Computed values

ScWMoO6 [No. 163] (temp. 300 K) was studied in r²SCAN+U, where its lattice thermal conductivity equals 12 W/(m·K), its isotopically pure lattice thermal conductivity equals 12 W/(m·K), its lattice thermal conductivity including grain-boundary scattering (100 nm grains) equals 5.7 W/(m·K), its lattice thermal diffusivity αL equals 4.3 mm²/s, its constant-volume heat capacity equals 2.65 MJ/(m³ K) and its specific-heat-weighted anharmonic phonon linewidth in percent of frequency equals 1.5. defect chalcopyrite HgGa2Te4 (temp. 300 K) was studied in r²SCAN+rVV10, where its lattice thermal conductivity (κl) along [100] equals 1.9 W/(m·K), its lattice contribution to the b-axis thermal conductivity equals 1.9 W/(m·K) and its κL,c equals 1.9 W/(m·K). Ba2CaAl2As4 [No. 12] (temp. 600 K) was studied in r²SCAN+rVV10, where its lattice thermal conductivity equals 1.4 W/(m·K), its isotopically pure lattice thermal conductivity equals 1.4 W/(m·K), its lattice thermal conductivity including grain-boundary scattering (100 nm grains) equals 1.1 W/(m·K), its lattice thermal diffusivity αL equals 0.92 mm²/s, its constant-volume heat capacity equals 1.53 MJ/(m³ K) and its specific-heat-weighted anharmonic phonon linewidth in percent of frequency equals 3.1. Measurements on AlP (zincblende, F-43m) find a thermal conductivity of 90 W/(m K) (298 K) and a thermal conductivity of 0.9 W/(cm K). AlP [No. 136] (temp. 300 K) was studied in DFT-r2SCAN, where its lattice thermal conductivity (κl) along [100] equals 46 W/(m·K), its lattice contribution to the b-axis thermal conductivity equals 46 W/(m·K) and its κL,c equals 69 W/(m·K). InAlS3 [No. 36] (temp. 600 K) was studied in r²SCAN+rVV10, where its lattice thermal conductivity equals 1.7 W/(m·K), its isotopically pure lattice thermal conductivity equals 1.7 W/(m·K), its lattice thermal conductivity including grain-boundary scattering (100 nm grains) equals 1.5 W/(m·K), its lattice thermal diffusivity αL equals 0.90 mm²/s, its constant-volume heat capacity equals 1.92 MJ/(m³ K) and its specific-heat-weighted anharmonic phonon linewidth in percent of frequency equals 6.9. Within r²SCAN+U, NiCoMnF6 [P42nm] (at 300 K) is found to have a lattice thermal conductivity (κl) along [100] of 6.9 W/(m·K), a lattice contribution to the b-axis thermal conductivity of 6.9 W/(m·K) and a κL,c of 9.3 W/(m·K). Within r²SCAN+rVV10, PdGeS3 [C2/m] (at 600 K) is found to have a lattice thermal conductivity of 7.2 W/(m·K), an isotopically pure lattice thermal conductivity of 7.4 W/(m·K), a lattice thermal conductivity including grain-boundary scattering (100 nm grains) of 5.3 W/(m·K), a lattice thermal diffusivity αL of 3.9 mm²/s, a constant-volume heat capacity of 1.87 MJ/(m³ K) and a specific-heat-weighted anharmonic phonon linewidth in percent of frequency of 1.6. MgZnO2 [P3m1] (at 300 K) was studied in DFT-r2SCAN, where its lattice thermal conductivity equals 9.7 W/(m·K), its isotopically pure lattice thermal conductivity equals 9.9 W/(m·K), its lattice thermal conductivity including grain-boundary scattering (100 nm grains) equals 7.5 W/(m·K), its lattice thermal diffusivity αL equals 3.2 mm²/s, its constant-volume heat capacity equals 3.03 MJ/(m³ K) and its specific-heat-weighted anharmonic phonon linewidth in percent of frequency equals 2.7. Experimentally, GaS (P63/mmc) has a thermal conductivity of 10 W/(m K) (single crystal, in the basal plane, 295 K, steady-state heat flow). GaS [C2/m] (at 300 K) was studied in r²SCAN+rVV10, where its lattice thermal conductivity equals 12 W/(m·K), its isotopically pure lattice thermal conductivity equals 13 W/(m·K), its lattice thermal conductivity including grain-boundary scattering (100 nm grains) equals 6.8 W/(m·K), its lattice thermal diffusivity αL equals 7.2 mm²/s, its constant-volume heat capacity equals 1.71 MJ/(m³ K) and its specific-heat-weighted anharmonic phonon linewidth in percent of frequency equals 0.55. Within DFT-r2SCAN, CaIn2P2 [No. 194] (temp. 600 K) is found to have a lattice thermal conductivity (κl) along [100] of 3.0 W/(m·K), a lattice contribution to the b-axis thermal conductivity of 3.0 W/(m·K) and a κL,c of 2.6 W/(m·K). Within DFT-r2SCAN, AsPO5 [No. 19] (temp. 300 K) is found to have a lattice thermal conductivity of 9.5 W/(m·K), an isotopically pure lattice thermal conductivity of 9.5 W/(m·K), a lattice thermal conductivity including grain-boundary scattering (100 nm grains) of 6.1 W/(m·K), a lattice thermal diffusivity αL of 4.2 mm²/s, a constant-volume heat capacity of 2.27 MJ/(m³ K) and a specific-heat-weighted anharmonic phonon linewidth in percent of frequency of 0.97. Within DFT-r2SCAN, AuRhS2 [C2/c] (at 300 K) is found to have a lattice thermal conductivity of 12 W/(m·K), an isotopically pure lattice thermal conductivity of 12 W/(m·K), a lattice thermal conductivity including grain-boundary scattering (100 nm grains) of 7.1 W/(m·K), a lattice thermal diffusivity αL of 6.2 mm²/s, a constant-volume heat capacity of 1.99 MJ/(m³ K) and a specific-heat-weighted anharmonic phonon linewidth in percent of frequency of 1.6.